{"formula": "Ag3Hg", "sg": "Pm-3m", "xc": "DFT (PBE)", "volume [Å³ per atom]": 18.9}
{"formula": "SnSi3C2Ge2", "sg": "Pmm2", "case": "+0.8% biaxial strain in the (001) plane", "xc": "r2SCAN meta-GGA", "volume [Å³ per atom]": 16.6}
{"formula": "cubic Hf2Dy2O7", "sg": "Fd-3m, #227", "case": "+0.5% uniaxial strain parallel to [110]", "xc": "DFT (PBEsol)", "volume [Å³ per atom]": 12.8}
{"formula": "monoclinic Al2GaYN4", "sg": "C2/m, #12", "xc": "DFT-LDA", "volume [Å³ per atom]": 10.0}
{"formula": "polar orthorhombic zirconium oxide", "case": "(001) biaxial strain, ε = -1%", "observed": "unstrained ZrO2 (Pca21): volume = 11.28 Å³/atom (diffraction)", "xc": "rigid-ion Morse (force field)", "volume [Å³ per atom]": 11.3}
{"formula": "hexagonal SnGaFe6", "sg": "P-6m2, #187", "case": "external pressure of 7.5 GPa", "xc": "DFT (PBE)", "volume [Å³ per atom]": 12.5}
{"formula": "monoclinic MoWSe2Te2", "sg": "Cm, #8", "case": "-2.4% uniaxial strain parallel to [010]", "xc": "rev-vdW-DF2", "volume [Å³ per atom]": 22.7}
{"formula": "rhombohedral TiAl2SrO6", "sg": "R32, #155", "xc": "DFT (PBE)", "volume [Å³ per atom]": 10.4}